DFT results

* ordered In0.125Al0.875N (space group P4/mmm), +3% biaxial strain in the (001) plane: PBEsol electron effective mass 0.37 m_e
* CuNiSn2 (space group P-3m1): PET-OMat-S (machine-learned potential) volume 18.3 Å³/atom
* Cs2AgCoF6 (space group Fm-3m): PBE magnetic moment 0.34 μB/atom
* Fe15Co (space group Pm-3m), +2% uniaxial strain along [001], other dimensions held: PBEsol magnetic moment 2.27 μB/atom
* Sr2PtO2S2 (space group I4/mmm): PBE (remark: doubtful: it includes the strain energy of another functional's geometry) formation energy -1.46 eV/atom
* CaAl2HfO6 (space group Imm2): HSE06@PBE calculated band gap 6.04 eV
* ordered Sc2Se1.5Te1.5 (space group C2): PET-OMAD-S (machine-learned potential) volume 25.3 Å³/atom
* InBN2 (space group P-4m2), +1.5% uniaxial strain along [110]: HSE06@PBE calculated band gap 1.75 eV
* stishovite (silica), at 5 GPa: r2SCAN elastic constant C33 794.2 GPa, elastic constant C44 267.4 GPa [measured: SiO2 (stishovite (rutile structure), P42/mnm) at ambient pressure: C33 776 GPa (298 K), C44 252 GPa (298 K)]
* platinum diselenide, 2D sheet, -1% biaxial strain in its plane: GFN1-xTB (tight binding) (remark: without LO-TO splitting) highest zone-center phonon 221 cm-1
* Sn5GeSi4 (space group Imm2): WC electron effective mass 0.13 m_e
* CuAsPCl (space group P3m1), on the lattice of CuSbPCl: PBE+D3(BJ) lowest optical phonon at the zone centre (negative if imaginary) 11.54 cm⁻¹
* ZrSnS4, 2D sheet, +0.8% uniaxial strain in its plane, at right angles to a shortest lattice vector: rev-vdW-DF2 energy relative to the unstrained cell 0.428 meV/atom, uniaxial stress, positive in tension 0.428 N/m
* CuGaAsCl (space group I2_12_12_1), -1.6% biaxial strain in the (100) plane: PBE+D2 calculated band gap 0.26 eV
* GeSi2N4 (space group P21/m), +1.6% uniaxial strain along [001]: PBE hole mass (harmonic mean over directions) 1.203 m_e, energy relative to the unstrained cell 2.487 meV/atom, uniaxial stress, positive in tension 4.566 GPa
* tin triphosphide (space group R-3m), +4.5% uniaxial strain along [0001]: optB88-vdW volume 22.5 Å³/atom [measured: unstrained SnP3 (R-3m): volume 20.65 Å³/atom (diffraction)]